Calculated properties

compound  symmetry  system  method  remark  result  lab value
ZrGeTe4  Cmc21  -  DFT-PBEsol  -  lattice constant a 3.958 Å; lattice parameter b 15.940 Å; c 10.903 Å  a = 3.986, b = 15.95, c = 11.021 Å (orthorhombic layered, single crystal XRD, on the paper's own axes)
alpha-Y  -  -  r2SCAN+D3  -  magnetic moment 0.68 μ_B/atom  -
Na₃WO₄Cl  P4/nmm  -  DFT-r2SCAN  -  energy of cohesion 4.93 eV/atom  -
monoclinic KYbW₂O₈  -  -  HSE06+D3  -  computed E_gap 4.85 eV  -
Cd12Ge17B8O58  P-4  -  LAK  -  volume 11.4 Å3/atom  volume = 11.02 Å³/atom (293 K, diffraction)
BaFeSi4O10  P4/ncc  -  optB86b-vdW, Reuss's bound, as under hydrostatic pressure  -  bulk elastic modulus 81 GPa  bulk modulus = 62 GPa (gillespite I (tetragonal), single crystal, isothermal, static compression)
Be  P6₃/mmc  -  DFT-PBE  -  bulk elastic modulus 124 GPa  bulk modulus = 115.7 GPa (hexagonal, single crystal, 200 K, Reuss value from single-crystal elastic constants)
La₅Ge₃  P6₃/mcm  -  DFT-PBE  -  magnetic moment 0.00 μ_B/atom  -
C14 YOs2  P63/mmc  -  rev-vdW-DF2  -  magnetic moment 0.00 μ_B/atom  -
A-type Pr2O3  P-3m1  -  HSE06+D3  4f levels left out  computed E_gap 5.24 eV  band gap = 3.8 eV (hexagonal)
cubic perovskite CsCaCl3  Pm-3m  on the r2SCAN+rVV10 structure  HISS  -  computed E_gap 7.51 eV  -
NbPt3  P21/m  -  vdW-DF-cx  -  volume 15.5 Å3/atom  volume = 15.35 Å³/atom (diffraction)
body-centered orthorhombic BeH₂  -  -  optB88-vdW, Reuss's bound, as under hydrostatic pressure  -  bulk elastic modulus 25 GPa  -
Tl₃TaS₄  I-43m  -  MS2  -  heat of formation -0.66 eV/atom  -
tetragonal CsAuCl₃ perovskite  I4/mmm  -  r2SCAN+rVV10  -  computed smallest direct band-gap energy E_g,dir 0.60 eV  -
kagome FeGe  -  -  DFT-PBEsol  -  heat of formation -0.18 eV/atom  -